Simulation summary

compound & space group & case & functional & result & expt. \\
\hline
CaSnO3 & R-3 & -3% biaxial strain in the (0001) plane & hybrid DFT (HSE06) & unit-cell edge length a 5.336 angstrom; lattice constant c 15.77 angstrom; theoretical density 5.300 g/cc; mean nearest-neighbor separation 2.073 angstrom; minimum first-shell coordination distance d$_{min}$ of Ca 2.256 angstrom; maximum first-shell bond length around calcium 2.454 angstrom & unstrained CaSnO3 (R-3): a = 5.487, c = 15.287 Å (diffraction); unstrained CaSnO3 (perovskite type, Pnma): density = 5.572 g/cm³ (X-ray cell volume) \\
MgCd3ZnS3Se2 & Cm & Cm order with 37% unlike pairs & hybrid DFT (HSE06) & unit-cell edge length a 13.75 angstrom; unit-cell parameter b 4.129 angstrom; lattice constant c 10.15 angstrom; theoretical density 4.513 g/cc; mean nearest-neighbor separation 2.478 angstrom & - \\
CdZnCr$_3$O$_8$ & No. 186 & - & PBE+U & unit-cell edge length a 5.963 angstrom; lattice constant c 9.861 angstrom & - \\
Cu$_4$CdHgSn$_2$Te$_8$ & No. 38 & at 8 GPa & DFT (r2SCAN) & unit-cell edge length a 8.498 angstrom; unit-cell parameter b 8.493 angstrom; lattice constant c 11.88 angstrom; theoretical density 7.069 g/cc; mean nearest-neighbor separation 2.536 angstrom; minimum first-shell coordination distance d$_{min}$ of Cu 2.473 angstrom & - \\
LaCuGa$_3$ & No. 107 & +2% strain applied along the [110] axis & DFT (r2SCAN) & unit-cell edge length a 4.325 angstrom; lattice constant c 10.30 angstrom; theoretical density 7.098 g/cc; mean nearest-neighbor separation 2.585 angstrom; minimum first-shell coordination distance d$_{min}$ of Ga 2.410 angstrom; maximum first-shell bond length around gallium 2.674 angstrom & unstrained LaCuGa3 (I4mm): a = 4.284, c = 10.448 Å (293 K, diffraction) \\
CsCrSe$_2$ & No. 166 & - & DFT (PBEsol) & unit-cell edge length a 3.855 angstrom; lattice constant c 23.53 angstrom; theoretical density 5.639 g/cc; mean nearest-neighbor separation 2.787 angstrom & - \\
WMn$_2$Ge & No. 123 & - & DFT (r2SCAN) & unit-cell edge length a 2.976 angstrom; lattice constant c 5.678 angstrom; theoretical density 12.10 g/cc; mean nearest-neighbor separation 2.533 angstrom; minimum first-shell coordination distance d$_{min}$ of Mn 2.528 angstrom; maximum first-shell bond length around manganese 2.976 angstrom & - \\
NaLiVF$_6$ & No. 149 & - & DFT (r2SCAN) & unit-cell edge length a 5.061 angstrom; lattice constant c 4.495 angstrom; theoretical density 3.245 g/cc; mean nearest-neighbor separation 1.919 angstrom & - \\